First-principles data

* Rb2Li3F5 in Ibam, orthorhombic: r²SCAN r²SCAN bandgap excluding SOC 6.33 eV
* AcBiSnO6 in P-31c: r²SCAN r²SCAN bandgap excluding SOC 2.43 eV
* Hf2SeS3 in P-3m1, trigonal: r²SCAN r²SCAN bandgap excluding SOC 1.06 eV
* C30H30N8O6 in P-1, triclinic: r²SCAN r²SCAN bandgap excluding SOC 2.77 eV
* tin monosulfide (SnS) in P4/m, tetragonal: r²SCAN r²SCAN bandgap excluding SOC 0.87 eV; vs experiment: SnS (orthorhombic (GeS-type, Pnma)): band gap 1.16 eV (single crystal, 20 K, x-polarised optical absorption)
* Ba2Sn3S8 in C2/m: r²SCAN r²SCAN bandgap excluding SOC 1.41 eV
* zirconium tungstate (ZrW2O8) in C2/m, monoclinic: r²SCAN r²SCAN bandgap excluding SOC 3.78 eV; vs experiment: ZrW2O8 (P213): band gap 4.0 eV (powder)
* Rb2GeF4 in Cmcm, orthorhombic: r²SCAN r²SCAN bandgap excluding SOC 3.10 eV
* W2MoTe2S4 in P-6m2: r²SCAN r²SCAN bandgap excluding SOC 0.00 eV
* AgPdSbSe3 in P212121, orthorhombic: r²SCAN r²SCAN bandgap excluding SOC 0.62 eV
* Ca2(SO3)(SO4) in P-1, triclinic: r²SCAN r²SCAN bandgap excluding SOC 5.21 eV
* Ra2PoBr2 in P-3m1, trigonal: r²SCAN r²SCAN bandgap excluding SOC 2.92 eV
* SrMgSnSe4 in Fdd2, orthorhombic: r²SCAN r²SCAN bandgap excluding SOC 2.43 eV; vs experiment: SrMgSnSe4 (orthorhombic): band gap 1.8 eV
* RbKCuAs in P21/m, monoclinic: r²SCAN r²SCAN bandgap excluding SOC 1.31 eV
* K2BiPaO6 in Fm-3m, cubic: r²SCAN r²SCAN bandgap excluding SOC 2.21 eV
* KAcCu2H6 in C2/c, monoclinic: r²SCAN r²SCAN bandgap excluding SOC 1.46 eV
* BaI2·2H2O in C2/c, monoclinic: r²SCAN r²SCAN bandgap excluding SOC 4.45 eV
* YOAt in P4/nmm, tetragonal: r²SCAN r²SCAN bandgap excluding SOC 3.17 eV
* Hg3HfSe2F6 in P-3m1, trigonal: r²SCAN r²SCAN bandgap excluding SOC 3.74 eV
* LuAgSe2 in P212121, orthorhombic: r²SCAN r²SCAN bandgap excluding SOC 1.61 eV
* Na4Al3Ge3O12Br in P-43n, cubic: r²SCAN r²SCAN bandgap excluding SOC 4.65 eV
* Pd(SO4)2 in C2/m, monoclinic: r²SCAN r²SCAN bandgap excluding SOC 1.59 eV
* C13H10I2N2O in C2/c, monoclinic: r²SCAN r²SCAN bandgap excluding SOC 3.47 eV
* NbSe2ICl in P-1, triclinic: r²SCAN r²SCAN bandgap excluding SOC 1.16 eV